Calculations on RhCuAl2 [Fm-3m] with DFT-PBE yield an a-axis lattice constant of 5.999 angstrom, a mass density of 6.781 g/cc, an avg. NN distance r_NN of 2.598 angstrom, a shortest Al–neighbor distance in the first coordination shell of 2.598 angstrom and a maximum first-shell bond length around aluminum of 2.598 angstrom.
With rev-vdW-DF2, we obtain for Cu2CdSnO4 [I4mm] (pressure: 5 GPa) a mean density of states in a window of roughly ±0.2 eV centred on E_F of 0.392 states/eV per atom.
Calculations on Zr3TiS8 [Pmm2] with MACE-MPA-0 (machine-learned potential) yield an enthalpy of formation of -1.36 eV/atom.
Calculations on Ta2TiSi6 [C222] with DFT-r2SCAN yield a computed band gap of 0.00 eV.
With DFT (LDA), we obtain for L10-ordered MnGa an atomic volume of 12.3 Å³/atom.
With PET-OMat-S (machine-learned potential), we obtain for GeSi5C6 [P31m] ((10-10)-plane biaxial strain: +1%) an E_strain of 3.466 meV atom⁻¹ and a ⟨σ_∥⟩ (tension positive) of 5.033 GPa.
In the lab, W2C (Pbcn) shows a = 4.719, b = 6.017, c = 5.181 Å (single crystal, single-crystal X-ray diffraction, on the paper's own axes). In the lab, W2C (β) shows a density of 17.34 g/cm³ (X-ray density). Calculations on ζ-Fe2N-type W2C with DFT-PBE yield an a-axis lattice constant of 4.750 angstrom, a b-axis lattice constant of 6.102 angstrom, a c lattice constant of 5.231 angstrom, a mass density of 16.63 g/cc, an avg. NN distance r_NN of 2.115 angstrom and a shortest C–neighbor distance in the first coordination shell of 2.115 angstrom.
Calculations on Sr2PbZrO6 [P4/mmm] with DFT-PBEsol yield a computed band gap of 0.76 eV.
Calculations on ordered Ge0.75Si0.25 [P-4m2] with DFT-HSE06 yield a computed band gap of 0.79 eV.
As measured, unstrained SiO2 (C2221) has a volume of 15.08 Å³/atom (diffraction). Calculations on orthorhombic tridymite (SiO2) [C2221] (+1.2% biaxial strain in the (001) plane) with DFT-PBE yield an atomic volume of 16.1 Å³/atom.
Calculations on MoW2S9 [Cmmm] with DFT-PBEsol yield a mass density of 3.817 g/cc, an avg. NN distance r_NN of 2.320 angstrom, an a-axis lattice constant of 9.033 angstrom, a b-axis lattice constant of 15.63 angstrom, a c lattice constant of 4.635 angstrom and an average S-site bond length (2 nearest neighbors) of 2.324 angstrom.
Calculations on Pb3SnS2Se2 [Pmmm] (-1% axial strain in the [100] direction) with revPBE yield an atomic volume of 28.8 Å³/atom.
With PET-MAD-S 1.6 (machine-learned potential), we obtain for V3GeTe5Se [Fmm2] a B_0 of 85 GPa.
As measured, unstrained ErNi2Si2 (I4/mmm) has a volume of 14.84 Å³/atom (295 K, diffraction). Calculations on ErNi2Si2 [I4/mmm] ((100)-plane biaxial strain: +1.5%) with CHGNet 0.3.0 (machine-learned potential) yield an atomic volume of 14.9 Å³/atom.
Calculations on ordered Na0.75Li0.25S [P-6m2] (-2% axial strain in the [0001] direction) with DFT-PBEsol yield a lowest optical-branch frequency at the BZ center (negative for an imaginary mode) of -64.65 cm^-1.
With DFT-PBEsol, we obtain for InNbS4 [R-3m] (at 10 GPa) (remark: doubtful) a mean density of states in a window of roughly ±0.2 eV centred on E_F of 0.478 states/eV per atom.
Calculations on an atomically thin sheet of ordered VSe1.5Te0.5 (-1.2% in-plane biaxial strain) with DFT-PBE yield a magnetization M of 0.33 μB/atom.
As measured, VO2 (monoclinic M1, P21/c) has a bulk modulus of 194 GPa (single crystal, 300 K, single-crystal XRD equation of state). Calculations on rutile VO2 [P4_2/mnm] with DFT-PBE yield a B_0 of 226 GPa.
Calculations on Zn4HfGeSi2N8 [P1] with PET-OMat-S (machine-learned potential) yield a B_0 of 163 GPa.
Experiment gives NiO (Fm-3m) a shear modulus of 90.77 GPa (single crystal, 298 K) and a Young's modulus of 220 GPa (298 K, fully dense). Experiment gives NiO (trigonal, R-3m) a Poisson's ratio of 0.278 (single crystal, 296 K, Hill average from single-crystal constants, ultrasonic pulse). With PET-OMat-S (machine-learned potential), we obtain for NiO [F-43m] a G_VRH of 3.65 GPa, a Young's modulus (Voigt–Reuss–Hill average) of 10.86 GPa, a c11 of 125.6 GPa, a c12 of 123.4 GPa, a c44 of 7.63 GPa and an isotropic Poisson ratio (VRH) of 0.485.
Calculations on ordered Sn0.5Si0.5O2 [I-4] ((110)-plane biaxial strain: +0.5%) with PBE+D3(BJ) yield an atomic volume of 17.4 Å³/atom.
In the lab, unstrained GeO2 (hexagonal, quartz type, P3121) shows a band gap of 6.6 eV. With HSE06@PBE, we obtain for alpha-quartz GeO2 [P3221] (+3% biaxial strain in the (0001) plane) a computed minimum vertical band gap of 5.315 eV.
With DFT-PBEsol, we obtain for RbKS3 [Cmc21] (-3% uniaxial strain along [001]) an E_strain of 1.615 meV atom⁻¹ and a uniaxial normal stress (compression negative) of -0.609 GPa.
With DFT-PBE, we obtain for ordered SrClBr0.5I0.5 [R3m] ((0001)-plane biaxial strain: +1.2%) a computed minimum vertical band gap of 4.301 eV.